HSE06@PBE run on Ba2F2BrCl in P21/m, monoclinic, (2,2) superlattice finished: calculated bandgap energy = 6.19 eV
LDA run on Sn2Pb2S2SeTe in Pm, 2 + 2 superlattice (remark: doubtful: the cells may differ in a second way, such as a distortion that only some of them made, so their differences needn't come from the stated change) finished: calculated bandgap energy = 0.20 eV
PBE+D3(BJ) run on CaCl2, sheet, two layers, parallel, Cl over a deeper Cl finished: calculated bandgap energy = 5.50 eV
GLLB-SC run on Ge2Sb2S5, 2D sheet, bilayer, 0° twist, S atop Sb finished: calculated bandgap energy = 0.98 eV
optB88-vdW run on Pt2NiPdGe4 in P21, monoclinic, (2,2) superlattice finished: calculated bandgap energy = 0.00 eV
PBE+D3(BJ) run on calcite-type cadmium carbonate finished: calculated bandgap energy = 2.90 eV
PBEsol run on LaLuY2O6 in P3m1, trigonal, (1,1) superlattice finished: calculated bandgap energy = 3.83 eV
HSE06 run on wurtzite gallium antimonide finished: calculated bandgap energy = 0.60 eV; vs expt.: GaSb (P63mc): band gap 0.84 eV (nanostructure, monochromated valence EELS onset)
GW (G0W0@PBEsol) run on B2TaNbO8 in I-4m2, tetragonal, (1,1) superlattice finished: calculated bandgap energy = 4.58 eV
PBE run on SnGeO4 in Cmmm, 1 + 1 superlattice finished: calculated bandgap energy = 1.04 eV
PBE+D3 run on GaTe, sheet, two layers, turned 180°, Te over Te finished: calculated bandgap energy = 1.17 eV
HSE06 run on Mg4S2TeSe in R3m, rhombohedral, (1,1) superlattice finished: calculated bandgap energy = 2.18 eV
SCAN run on Li2VSe2 in Fmm2, orthorhombic finished: calculated bandgap energy = 0.00 eV
PBEsol run on Ti2TaNbCu2Ru2 in Pmm2, orthorhombic, (2,2) superlattice finished: calculated bandgap energy = 0.00 eV
LDA run on Al2PAs in R3m finished: calculated bandgap energy = 1.26 eV
PBEsol run on Lu2PBi in R-3m finished: calculated bandgap energy = 0.00 eV
PBE run on Cs2Sn2IBrCl4 in P4/mmm, 1 + 1 superlattice finished: calculated bandgap energy = 0.59 eV
HSE06 run on MoSSe, 2D sheet, two monolayers stacked with a 180° twist, selenium above sulfur finished: calculated bandgap energy = 1.49 eV
PBE0 run on CdZnSeTe in Pmm2, orthorhombic finished: calculated bandgap energy = 2.18 eV
PW91 run on NbTiN2 in P-3m1, trigonal finished: calculated bandgap energy = 0.00 eV
PBE+D3(BJ) run on Al2AsPS4Se4 in P-4, tetragonal, (2,2) superlattice finished: calculated bandgap energy = 1.28 eV
PBE+D3(BJ) run on WSSe in Cm, monoclinic finished: calculated bandgap energy = 0.89 eV; vs expt.: WSSe (P3m1): optical gap 1.9 eV (film, 1 layer, 0 K, photoluminescence)
MS2 run on cubic cesium lead bromide finished: calculated bandgap energy = 1.75 eV
HSE06@PBE run on Ga2SeS, 2D sheet, bilayer, 0° twist, S atop Ga finished: calculated bandgap energy = 2.47 eV